r²SCAN predicts that Au2Al (space group Pnnm) has a plasma frequency of 6.23 eV, a rms Fermi velocity of 10.3 ×10⁵ m/s, a resistivity times mean free path of 13.7 ×10⁻¹⁶ Ω m², a lowest plasma frequency of 5.02 eV, a highest plasma frequency of 6.81 eV and a resistivity times mean free path along best axis of 11.7 ×10⁻¹⁶ Ω m².
r²SCAN gives BiIn3Sn2 (space group P21/m, no. 11) a resistivity times mean free path along worst axis of 15.1 ×10⁻¹⁶ Ω m².
r²SCAN gives Y4GeSe3 (space group Cmmm) a colour CIELAB (L*) of 59, a colour CIELAB (a*) of -3, a colour CIELAB (b*) of 1 and a colour CIELAB (C*) of 3.
r²SCAN gives La2Pd9In (space group Cmmm) an electrons per atom (filled shells, In 5s) of 1.1, a band centre from the Fermi level (filled shells, In 5s) of -6.28 eV, an electrons per atom (filled shells, In 5p) of 2.0 and a band centre from the Fermi level (filled shells, In 5p) of -3.11 eV.
r²SCAN predicts that CaPdF6 (space group R-3m) has a volume of 12 Å³/atom. As measured, CaPdF6 (R-3) has a volume of 14.18 Å³/atom (diffraction).
r2SCAN+rVV10 gives AuBiSr (space group P-6m2, no. 187) a formation energy of -0.8 eV/atom.
r²SCAN predicts that SrIrIn6 (space group P4/mmm) has a permittivity at 633 nm (ε1) of 1.1 and a permittivity at 633 nm (ε2) of 23.
r2SCAN+rVV10 predicts that CaSb2Zr (space group R3m, no. 160) has an interband ε2 (0.5 eV) of 9.1, an interband ε2 (0.75 eV) of 11, an interband ε2 (1 eV) of 25, an interband ε2 (1.25 eV) of 22, an interband ε2 (1.5 eV) of 12 and an interband ε2 (2 eV) of 7.4.
r2SCAN+rVV10 gives CrS8W3 (space group P-6m2, no. 187) a states at the Fermi level of 0.084 per eV per atom.
r²SCAN predicts that Ir2Si2U (space group P4/nmm, no. 129) has an electrons per atom (filled shells, Si 3p) of 2.7 and a band centre from the Fermi level (filled shells, Si 3p) of -4.27 eV.
r2SCAN+rVV10 gives K3NaTl2I6 (space group C2/m) a nearest neighbours (Na–I) of 3.30 Å, a nearest neighbours (K–I) of 3.45 Å and a nearest neighbours (Tl–I) of 3.47 Å.
r2SCAN+rVV10 predicts that Be2Cs2PbSe4 (space group C2/m, no. 12) has a nearest neighbours (Be–Se) of 2.18 Å, a nearest neighbours (Pb–Se) of 3.01 Å and a nearest neighbours (Cs–Se) of 3.53 Å.